Calculated properties

[PET-MAD-S 1.6 (machine-learned potential)] LaAlO3 (lanthanum aluminate) (I4/mcm) (remark: without LO-TO splitting): highest Γ-point phonon frequency = 774 cm^-1
[PET-OMAD-S+D3(BJ) (machine-learned potential)] Bi2SbTe3 (P3m1) (remark: without LO-TO splitting): highest Γ-point phonon frequency = 161 cm^-1
[PBE+D3(BJ)] wurtzite indium phosphide, +2% biaxial strain parallel to (0001), zero out-of-plane strain (remark: without LO-TO splitting): highest Γ-point phonon frequency = 314 cm^-1; vs lab value: unstrained InP (zinc blende, F-43m): highest zone-centre phonon 302 cm⁻¹ (confocal micro-Raman)
[DFT-PBEsol] L12 TiPd3, lattice fixed to that of TiZn3 (remark: without LO-TO splitting): highest Γ-point phonon frequency = 221 cm^-1
[DFT (LDA)] Cd2ZnS2Se (I-4m2), biaxially strained by -1% in the (001) plane (remark: without LO-TO splitting): highest Γ-point phonon frequency = 316 cm^-1
[PET-MAD-S 1.6 (machine-learned potential)] LiAgGeS3 (P21) (remark: without LO-TO splitting): highest Γ-point phonon frequency = 418 cm^-1
[DFT-PBE] CuH (copper hydride) (P63mc), biaxially strained by +1% in the (10-10) plane (remark: without LO-TO splitting): highest Γ-point phonon frequency = 1152 cm^-1
[DFT-PBEsol] YSc2N3 (P4/mmm) (remark: without LO-TO splitting): highest Γ-point phonon frequency = 612 cm^-1
[DFT-PBEsol] Pb2HfTiO6 (P4/mmm) (remark: without LO-TO splitting): highest Γ-point phonon frequency = 751 cm^-1
[DFT-r2SCAN] AlB2-type magnesium diboride, uniaxial strain ∥ [1-100]: +1.5% (remark: without LO-TO splitting): highest Γ-point phonon frequency = 706 cm^-1
[SevenNet-0 (machine-learned potential)] YTiCoNi (Pmc21) (remark: without LO-TO splitting): highest Γ-point phonon frequency = 236 cm^-1
[DFT-PBEsol] rock-salt yttrium antimonide (remark: without LO-TO splitting): highest Γ-point phonon frequency = 170 cm^-1